Computed values

In the lab, ZrGe2 (Cmcm) shows a volume of 17.78 Å³/atom (diffraction). At the GGA-PBEsol level, ZrGe2 in I4/mmm shows a volume of 18 Å³ per atom.

According to GGA-PBEsol, monoclinic Co3AuNi4 in Cm, monoclinic has a DOS near EF (about ±0.2 eV) of 1.211 states/eV per atom, a spin polarization near EF of -73.52 % and a maximum spin magnetic moment on a single atom of 1.788 μ_B.

At the GGA-PBEsol level, cubic Mg2NiCd in Fm-3m, cubic shows a DOS near EF (about ±0.2 eV) of 0.395 states/eV per atom, an avg. Fermi velocity vF of 8.507 10⁵ m/s, a VRH shear modulus G of 26.97 GPa, a Hill-averaged Young's modulus of 72.01 GPa, an elastic stiffness constant C11 of 84.48 GPa and an elastic stiffness constant C12 of 67.06 GPa.

According to GW (G0W0@PBEsol), 2H-CuAlO2 in P63/mmc, hexagonal (+0.8% [11-20] uniaxial strain) has a calculated band-gap energy of 3.1 eV.

According to MACE-MPA-0 (machine-learned potential), rhombohedral Cs2Rb2KCuSb2 in R-3m, rhombohedral ((10-10) in-plane biaxial strain of -2%) has an energy relative to the unstrained structure of 2.542 meV per atom and an avg. in-plane stress (+ = tension) of -0.473 GPa.

At the evGW0@r²SCAN level, monoclinic C5H8Te3 in C2/c, monoclinic (at 6 gigapascals) shows a calculated band-gap energy of 1.0 eV.

At the DFT-LDA level, monoclinic Sr2CuWO6 in C2/m, monoclinic (remark: doubtful: the run may have ended in a false, metastable or unconverged electronic or spin state) shows a total magnetic moment per atom of 0.0 Bohr magnetons per atom.

At the GGA-PBEsol level, rhombohedral CuPdSn6 in R-3, rhombohedral shows a DOS near EF (about ±0.2 eV) of 0.409 states/eV per atom.

According to MACE-MPA-0 (machine-learned potential), monoclinic Pt4CoNiCu8 in P2/m, monoclinic has a volume of 13 Å³ per atom.

At the GGA-PBEsol level, tetragonal CrNi6Bi in P4/mmm, tetragonal shows a total magnetic moment per atom of 0.3 Bohr magnetons per atom.

At the PET-MAD-S 1.6 (machine-learned potential) level, tetragonal Y2TiIr3 in P4/mmm, tetragonal shows an elastic stiffness constant C44 of 53.45 GPa, a Poisson's ratio (Voigt–Reuss–Hill average) of 0.332, a longitudinal sound speed in the polycrystalline material of 4.348 km s⁻¹, a transverse acoustic velocity vT in polycrystalline form of 2.183 km s⁻¹ and a Debye temperature from elastic constants of 277.1 K.

At the rVV10 level, Ca6SO2Br6 in P-31m shows a me* of 0.80 m0.